First-principles data

huanghoite (BaCe(CO3)2F) / HSE / calculated bandgap energy 4.57 eV
CsKCd2Sb2 (P-3m1) / r2SCAN+rVV10 / calculated bandgap energy 0.53 eV
BaZnMn2F8 (P2/m) / r2SCAN+U / calculated bandgap energy 3.57 eV
FeCoB (Pmma) / r²SCAN / calculated bandgap energy 0.00 eV
RbCr4TiSe8 (C2/m) / HSE / calculated bandgap energy 0.80 eV
GaTa2F11 (Ibam) / HSE / calculated bandgap energy 4.50 eV
Sr2BiO4 (Pbam) / HSE / calculated bandgap energy 0.00 eV
KS6Br (P-1) / HSE / calculated bandgap energy 3.21 eV
Na2CaMnCl6 (R3) / HSE / calculated bandgap energy 5.83 eV
TaNi5 (F-43m) / r²SCAN / calculated bandgap energy 0.00 eV
Ti5Ta5Ge6 (Amm2) / r²SCAN / calculated bandgap energy 0.00 eV
Ag3PuBr8 (R-3m) / HSE / calculated bandgap energy 0.00 eV
NaPdPSe4 (I4/mcm) / HSE / calculated bandgap energy 1.68 eV
BaPr2ZnO5 (I4/mcm) / HSE (remark: 4f levels left out) / calculated bandgap energy 4.48 eV
KCr(PO4)F (Pna21) / HSE / calculated bandgap energy 4.46 eV
RbBa2ReN4 (Pmn21) / HSE / calculated bandgap energy 3.17 eV
Ni3V2O8 (Cmce) / GW (G0W0 from r2SCAN) / calculated bandgap energy 3.27 eV [expt.: band gap 2.35 eV (Kagome staircase, commensurate antiferromagnetic state, single crystal, 1.6 K, optical absorption)]
HgTiI3 (P-6c2) / HSE / calculated bandgap energy 1.06 eV
Y3Pd2In (P4/mmm) / r²SCAN / calculated bandgap energy 0.00 eV
Ti5RhPd4 (P4/mmm) / r²SCAN / calculated bandgap energy 0.00 eV
Ba2LaSbO6 (R-3) / GW (G0W0 from r2SCAN) / calculated bandgap energy 6.40 eV
Cs2LiRuH6 (P-3m1) / HSE / calculated bandgap energy 2.40 eV
Nb2VO6 (P42/mnm) / HSE / calculated bandgap energy 0.85 eV
Tl2UPuO6 (Fm-3m) / HSE / calculated bandgap energy 2.60 eV
CaNi2RuO6 (R3) / HSE / calculated bandgap energy 1.82 eV
C24H32N2O4 (P-1) / HSE / calculated bandgap energy 1.81 eV
Rb3ErY2Se6 (C2/m) / r2SCAN+rVV10 (remark: 4f levels left out) / calculated bandgap energy 2.27 eV
Tl2(PF6)Cl (R-3m) / r²SCAN / calculated bandgap energy 4.10 eV
AcPuPO2 (Cmcm) / HSE / calculated bandgap energy 0.85 eV
K4Nb8SiO18(PO4)4 (P-4m2) / r²SCAN / calculated bandgap energy 2.53 eV
V2O3(SO4)2 (P21/c) / HSE / calculated bandgap energy 3.82 eV
LiPaPd2As2 (P-3m1) / HSE / calculated bandgap energy 0.74 eV